{"formula": "Cu2HgPbS4", "sg": "I-42m", "xc": "PET-MAD-S 1.6 (machine-learned potential)", "GH [GPa]": 20.72, "E_Hill [GPa]": 56.17, "second-order elastic constant C11 [GPa]": 79.83, "second-order elastic constant C12 [GPa]": 56.27, "second-order elastic constant C13 [GPa]": 57.48, "second-order elastic constant C33 [GPa]": 82.43}
{"formula": "Mg2BeS2Te", "sg": "Cmc21", "xc": "r2SCAN", "volume per atom [Å³/atom]": 22.6}
{"formula": "Hf-Pt compound HfPt8", "sg": "I4/mmm", "xc": "PET-OMat-S (machine-learned potential)", "lowest ω_opt(Γ) (< 0 if imaginary) [1/cm]": 91.88}
{"formula": "Ir-Pt compound Ir5Pt", "sg": "Cmmm", "xc": "SevenNet-l3i5 (machine-learned potential)", "volume per atom [Å³/atom]": 14.8}
{"formula": "eta2-AlCu", "case": "+0.75% biaxial strain in the (001) plane", "measured": "unstrained AlCu (C2/m): volume 14.03 Å³/atom (diffraction)", "xc": "PET-OMat-S (machine-learned potential)", "volume per atom [Å³/atom]": 14.1}
{"formula": "indium tin selenide (In2SnSe3)", "sg": "P21/m", "xc": "vdW-DF2", "remark": "doubtful: it includes the strain energy of another functional's geometry", "heat of formation [eV/atom]": -0.44}
{"formula": "TaNbWMo", "sg": "F-43m", "case": "+1.5% uniaxial strain along [001]", "xc": "PBEsol", "volume per atom [Å³/atom]": 16.5}
{"formula": "GaAl4P4As", "sg": "R3m", "xc": "r2SCAN", "energy at which optical absorption first reaches 10 per micrometre [eV]": 3.473, "reflectance (589 nm) [%]": 26.58, "n(589 nm)": 3.129, "extinction coefficient k at 589 nm": 0.000, "n(193 nm)": 1.610, "extinction coefficient k at 193 nm": 3.007}
{"formula": "potassium thallium oxide (KTlO)", "sg": "C2/m", "case": "+1.6% uniaxial strain along [100]", "xc": "GLLB-SC", "hole effective mass (harmonic mean over directions) [mₑ]": 1.800}
{"formula": "tantalum titanium silicide (TaTi3Si2)", "sg": "Fmm2", "xc": "PBEsol", "computed band gap [eV]": 0.00}
{"formula": "manganese cobalt gallium silicide (Mn4Co2GaSi)", "sg": "P-4m2", "xc": "PET-OMat-S (machine-learned potential)", "volume per atom [Å³/atom]": 11.5}
{"formula": "tin oxide (SnO2)", "sg": "Pbca", "measured": "SnO2 (P42/mnm): electron mass 0.3 m_e (density-of-states)", "xc": "TPSS", "electron effective mass m* [mₑ]": 0.18}